Simulation summary

As measured, LiI (Fm-3m) has a density of 4.08 g/cm³ (298 K, Eu-activated). As measured, LiI (P63mc) has a = 4.514, c = 7.311 Å (film, X-ray diffraction).
Q: What does PBEsol give for LiI (P63mc)?
A: The density is 3.499 g/cm^3, the mean NN distance is 2.741 angstrom, the unit-cell edge length a is 4.494 angstrom, the unit-cell edge length c is 7.265 angstrom and the d_min(Li–any atom) is 2.741 angstrom.

Q: What does PBEsol give for TaVCN (P-6m2)?
A: The density is 9.328 g/cm^3, the mean NN distance is 2.056 angstrom, the unit-cell edge length a is 3.562 angstrom, the unit-cell edge length c is 4.179 angstrom and the average distance from the V site to its 4 nearest neighbors is 2.065 angstrom.